Calculated properties

W [Im-3m] was studied in GGA-PBEsol, where its density equals 19.45 g/cm³, its mean distance to the nearest neighbour equals 2.732 Å, its lattice constant a equals 3.155 Å and its mean distance from the W site to its 8 nearest neighbours equals 2.732 Å. In the lab, it shows a density of 19.3 g/cm³ (bcc, wire) and a = 3.165 Å (bcc, 298 K, average of several determinations, X-ray diffraction). Si2GeSn [No. 115] (-1% uniaxial strain along [001]) was studied in GW (G₀W₀@PBE), where its calculated smallest direct gap equals 0.633 eV. Within PBE+D3(BJ), Cu2Sb2Se5 [P-3m1] is found to have a formation energy of -0.15 eV/atom. CdI2-type HfSe2 was studied in HSE03, where its calculated smallest direct gap equals 1.976 eV. Experimentally, it has a smallest direct gap of 2.02 eV (1T, reflectivity). Within GGA-PBEsol, NaIn3 [Pm-3m] is found to have a longitudinal speed of sound in a polycrystal of 2.937 km/s, a transverse speed of sound in a polycrystal of 1.503 km/s and an elastic Debye temperature of 172.0 K. Al5Ta3 [No. 47] (+2.4% biaxial strain in the (010) plane, other dimensions held) was studied in GGA-PBE, where its calculated band gap equals 0.00 eV. Within PBE+D3(BJ), SnTiZr2Te8 [No. 10] is found to have a calculated band gap of 0.00 eV. Within r2SCAN+D3(BJ), SnF4 [No. 139] (at 2 GPa) is found to have a volume of 12.3 Å³/atom. Measurements on SnF4 (I4/mmm) at ambient pressure find a volume of 13.01 Å³/atom (diffraction). Cu3Ge [No. 187] (+1.5% biaxial strain in the (0001) plane) was studied in GGA-PBEsol, where its volume equals 13.1 Å³/atom. SnSiO4 [No. 216] (on the lattice of TiSiO4) was studied in GGA-PBEsol, where its mean distance to the nearest neighbour equals 1.620 Å and its mean distance from the Sn site to its 4 nearest neighbours equals 1.850 Å. AuNa3O2 [No. 167] was studied in MACE-MPA-0+D3(BJ) (machine-learned potential), where its shear modulus (Hill average) equals 10.51 GPa, its Young's modulus (Hill average) equals 29.39 GPa, its elastic constant C11 equals 62.17 GPa, its elastic constant C12 equals 28.89 GPa, its elastic constant C13 equals 34.23 GPa and its elastic constant C33 equals 142.8 GPa. Within GGA-PBE, Sr2MgWO6 [I4/m] (-3.6% biaxial strain in the (001) plane, other dimensions held) (remark: doubtful) is found to have a hole mass (harmonic mean over directions) of 2.240 m_e. Zn2Co4K2O7 [No. 136] was studied in r²SCAN, where its calculated gap between filled and empty bands at the mesh's k-points, which can be wider than the band gap (0 if under 0.1 eV) equals 0.84 eV. Within GGA-PBEsol, InRbTe2 [No. 140] is found to have a static dielectric constant of 10.9. VTi2HfO8 [No. 47] (-2% uniaxial strain along [001]) was studied in CHGNet 0.3.0 (machine-learned potential), where its energy relative to the unstrained cell equals 4.739 meV/atom and its uniaxial stress, positive in tension equals -6.915 GPa. ZnHg2Te3 [No. 5] (+2% biaxial strain in the (001) plane) was studied in GGA-PBE, where its longest distance from Zn to its first shell of neighbours equals 2.789 Å and its strain normal to the (001) plane equals -1.226 %. Within PET-OMat-S+D3(BJ) (machine-learned potential), wurtzite GaAs [No. 186] (+1.2% biaxial strain in the (0001) plane) is found to have an energy relative to the unstrained cell of 3.331 meV/atom and a mean in-plane stress, positive in tension of 1.867 GPa. alpha-Hf was studied in GGA-PBEsol (remark: doubtful), where its mean distance to the nearest neighbour equals 3.091 Å and its mean distance from the Hf site to its 12 nearest neighbours equals 3.124 Å. Within r²SCAN, CdSbS2Br [C2/m] (-3% uniaxial strain along [100]) is found to have a volume of 24.9 Å³/atom. When unstrained CdSbS2Br (C2/m) is measured, the volume is 24.56 Å³/atom (293 K, diffraction). NiFe2MnB2 [No. 42] (+1.8% shear strain between [100] and [010]) was studied in r²SCAN, where its density of states within about 0.2 eV of the Fermi level equals 0.550 states/eV per atom, its spin polarisation near the Fermi level equals -10.71 % and its largest spin moment on one atom equals 2.567 μB. CoFeMn [No. 107] (+2% uniaxial strain along [100]) was studied in GGA-PBEsol, where its density equals 8.468 g/cm³, its mean distance to the nearest neighbour equals 2.420 Å, its shortest distance from Co to its first shell of neighbours equals 2.413 Å, its longest distance from Co to its first shell of neighbours equals 2.436 Å and its mean transverse strain equals -0.813 %. Within MACE-MPA-0 (machine-learned potential), BaPd2P2 [I4/mmm] (started as I4/mmm) is found to have a lowest optical phonon at the zone centre (negative if imaginary) of 28.06 cm⁻¹. Mg2GeSiN4 [No. 7] (-0.75% uniaxial strain along [001]) was studied in GGA-PBE, where its lattice constant a equals 5.129 Å, its lattice constant b equals 6.605 Å, its lattice constant c equals 5.380 Å, its density equals 3.742 g/cm³, its mean distance to the nearest neighbour equals 1.869 Å and its shortest distance from Ge to its first shell of neighbours equals 1.855 Å. Within WC, YN [No. 225] (on the lattice of LuN) is found to have a density of states within about 0.2 eV of the Fermi level of 0.026 states/eV per atom. Ru4GeSi3 [R3] was studied in SevenNet-l3i5 (machine-learned potential), where its volume equals 13.7 Å³/atom. ZrCl [No. 216] was studied in PET-OMAD-S (machine-learned potential) (remark: doubtful: it includes the strain energy of another functional's geometry), where its formation energy equals -0.41 eV/atom. In experiments on ZrCl (R-3m), the formation enthalpy is -63 kcal/mol (single crystal, 298.15 K). ScHfCo4 [F-43m] was studied in SevenNet-0 (machine-learned potential), where its formation energy equals -0.38 eV/atom. CuCNSe [No. 160] (on the lattice of CuCNS) was studied in GGA-PBEsol, where its electron effective mass equals 1.06 m_e. Within GGA-PBE, fcc Ti is found to have an elastic constant C44 of 57.76 GPa, a Poisson's ratio (Hill average) of 0.347, a longitudinal speed of sound in a polycrystal of 5.854 km/s, a transverse speed of sound in a polycrystal of 2.833 km/s and an elastic Debye temperature of 365.9 K. In experiments on Ti (P63/mmc), the Poisson's ratio is 0.34 (>99% pure), the longitudinal speed of sound is 6.07 km/s (polycrystal, 295 K), the transverse speed of sound is 3.12 km/s (at room temperature) and the Debye temperature is 430 K (approximate). In2CdAg2S5 [No. 156] was studied in LDA (remark: doubtful), where its density of states within about 0.4 eV of the Fermi level equals 0.385 states/eV per atom. Fe6Nb7 mu phase was studied in GGA-PBEsol, where its calculated band gap equals 0.00 eV. Within GGA-PBEsol, Hf2SrBaO6 [No. 123] (-3% biaxial strain in the (110) plane) is found to have a strain normal to the (110) plane of 2.079 %.